Simulation summary

CrMoCo₈ (P4/m, No. 83) | GGA-PBEsol (remark: doubtful) | calculated band gap 0.00 eV
KLi2Sb (Fm-3m) | GGA-PBEsol (remark: without LO-TO splitting) | highest zone-center phonon frequency 248 cm⁻¹
MgZrAg (P4/nmm, No. 129) | PET-OMat-S (machine-learned potential) | lowest optical phonon at the zone centre (negative if imaginary) 71.89 cm⁻¹
TiNb2WP4 (Pmm2) | r2SCAN meta-GGA | volume 15.4 Å³ per atom
NaBaAgPbSe₄ (I4̄, No. 82) | HISS | mean electron effective mass 0.31 electron masses
rhombohedral tungsten(IV) sulfide, uniaxially strained by +2.4% along [11̄00] | rev-vdW-DF2 | energy relative to the unstrained cell 6.689 meV/atom | uniaxial stress, positive in tension 5.105 GPa
Nb₂Zn (P4/nmm, No. 129) | PET-OMAD-S (machine-learned potential) (remark: without LO-TO splitting) | highest zone-center phonon frequency 204 cm⁻¹
WSTe (R3m), at 3 GPa | r2SCAN+D3(BJ) | lattice constant a 3.317 Å | lattice constant c 19.16 Å | density 9.372 g/cm³ | mean distance to the nearest neighbour 2.510 Å | shortest distance from Te to its first shell of neighbours 2.699 Å | longest distance from Te to its first shell of neighbours 2.699 Å
Hf₈Ir₂AgAu (I4/mmm, No. 139) | PET-MAD-S 1.6 (machine-learned potential) | volume 19.6 Å³ per atom
MoNiCu₂ (P4mm, No. 99) | MACE-MPA-0 (machine-learned potential) | lowest optical phonon at the zone centre (negative if imaginary) 111.5 cm⁻¹
gamma-molybdenum monocarbide (P6̄m2, No. 187), +2% biaxial (0001) strain at constant perpendicular cell length | HSE06 hybrid DFT | calculated band gap 0.00 eV [experiment: unstrained MoC (phase not stated): band gap = 0 eV (a metal, no gap)]
RbYS2 (R-3m) | HSE06 hybrid DFT | calculated band gap 3.25 eV [experiment: RbYS2 (R-3m): band gap = 4.04 eV (doped, band edge in photoluminescence excitation)]
C (carbon) (Fd3̄m, No. 227) | HSEsol | calculated band gap 5.23 eV [experiment: band gap = 5.4 eV (diamond, 298 K)]
ZrAu₂In (Pmmm, No. 47) | HSE06 hybrid DFT | density of states within about 0.2 eV of the Fermi level 0.467 states/eV per atom
Pd₃Cu (P4/mmm, No. 123) | HSE06 hybrid DFT | volume 14.3 Å³ per atom
zinc-blende BeSe (F-43m) | GW (G0W0 from r2SCAN) | calculated band gap 3.97 eV [experiment: band gap = 4.3 eV (adamantine, 300 K)]
AgAlCl₃Br (P1, No. 1) | SevenNet-0+D3(BJ) (machine-learned potential) | bulk modulus 13 GPa
ScZrN (P6̄m2, No. 187) | HSE12s (remark: without LO-TO splitting) | highest zone-center phonon frequency 576 cm⁻¹
SbGaF6 (R-3), on the lattice of SbAlF6 | r2SCAN meta-GGA | mean distance to the nearest neighbour 1.929 Å | mean distance from the Ga site to its 6 nearest neighbours 1.890 Å
Y₆InSnC₂ (Fm3̄m, No. 225), lattice parameters set to Y₆SnGeC₂ values | HSE06 hybrid DFT | lowest optical phonon at the zone centre (negative if imaginary) 64.19 cm⁻¹
Bi₂Sn₃Sb₆ (R3m, No. 160) | vdW-DF2 | volume 36.7 Å³ per atom
SnCdTe2 (P3m1), +3% biaxial strain in the (0001) plane, other dimensions held | r2SCAN+rVV10 | energy relative to the unstrained cell 13.60 meV/atom | mean in-plane stress, positive in tension 1.902 GPa
Al₄SnO₈ (C2/m, No. 12) | SevenNet-l3i5 (machine-learned potential) | shear modulus (Hill average) 81.73 GPa | Young's modulus (Hill average) 209.1 GPa | highest zone-centre vibration of the computed cell 826.1 cm⁻¹ | Poisson's ratio (Hill average) 0.279 | longitudinal speed of sound in a polycrystal 8.009 km/s | transverse speed of sound in a polycrystal 4.434 km/s
ZrV₂S₄Se₂ (P3̄m1, No. 164), (0001) biaxial strain, ε = -0.75% | rVV10+SOC | net magnetic moment 0.23 μB per atom
AuCl (I41/amd) | r2SCAN meta-GGA | lattice constant a 6.909 Å | lattice constant c 8.624 Å | density 7.500 g/cm³ [experiment: a = 6.743, c = 8.694 Å (tetragonal), density = 7.8 g/cm³ (293 K, pycnometry)]
CaPdGa₆ (P4/mmm, No. 123) | r2SCAN meta-GGA | volume 18.8 Å³ per atom
CaO₂ (calcium dioxide) (C2/c, No. 15), uniaxial ε_[010] = +3%, ε⊥ = 0 | r2SCAN+D4 | static dielectric constant 9.3
Ga₃AlN₄ (P4̄3m, No. 215), (001) biaxial strain, ε = +1.6% | r2SCAN meta-GGA | volume 11.3 Å³ per atom
VSb₄ (C2/c, No. 15) | HSE06 hybrid DFT (remark: doubtful: it relaxed to a cell whose proportions differ from the given one's by over 8%) | largest spin moment on one atom 2.670 μB
Cd₅BeS₄Se₂ (Pmm2, No. 25) | GGA-PBEsol (remark: without LO-TO splitting) | highest zone-center phonon frequency 501 cm⁻¹
InAl₂N₃ (P3̄m1, No. 164), uniaxially strained by +1% along [11̄00] | r2SCAN meta-GGA | energy relative to the unstrained cell 1.101 meV/atom | uniaxial stress, positive in tension 3.771 GPa
MoB3 (R-3m), +0.8% biaxial strain in the (0001) plane | HSE06 hybrid DFT | lowest optical phonon at the zone centre (negative if imaginary) 262.5 cm⁻¹